compound	space group	functional	result	measured
AlTiCN	P3m1	optB86b-vdW	volume 11 Å³/atom	-
CsZnCl3	Pm-3m	DFT (PBEsol)	lowest optical phonon at the zone centre (negative if imaginary) 38.88 cm⁻¹; mean electronic relative permittivity 4.001; long-wavelength refractive index (mean over directions) 2.000; birefringence (extraordinary less ordinary index) 0.000	-
TaMo	Pm-3m	r2SCAN meta-GGA	electron-phonon coupling constant λ 0.272; electrons' mean free path at 300 K 15.61 nm	-
Au	Fm-3m	r2SCAN meta-GGA	volume 18 Å³/atom	volume 16.88 Å³/atom (293 K, diffraction)